- ordered Sc₀.₅Al₀.₅N (#160): PBEsol ρ 3.359 g/cm3, mean NN distance 1.948 Å, a-axis lattice constant 3.250 Å, c lattice constant 16.20 Å, mean bond length between the Sc site and its 4 nearest neighbours 2.058 Å
- Ba₂MnFeO₆ (#123): PBEsol ρ 6.793 g/cm3, mean NN distance 2.103 Å, a-axis lattice constant 3.889 Å, c lattice constant 7.781 Å, mean bond length between the Fe site and its 6 nearest neighbours 1.942 Å
- BaHfO₂ (#160): PBEsol ρ 7.340 g/cm3, mean NN distance 2.144 Å, a-axis lattice constant 3.653 Å, c lattice constant 20.43 Å, mean bond length between the Ba site and its 3 nearest neighbours 2.587 Å
- Nb2CSn MAX phase (P63/mmc): PBE ρ 8.198 g/cm3, mean NN distance 2.402 Å, a-axis lattice constant 3.265 Å, c lattice constant 13.89 Å, mean bond length between the Nb site and its 3 nearest neighbours 2.203 Å; vs measured: density 8.4 g/cm³ (theoretical density from lattice parameters), a = 3.245, c = 13.77 Å (hexagonal H-phase (Cr2AlC type, MAX phase), ceramic, powder X-ray diffraction)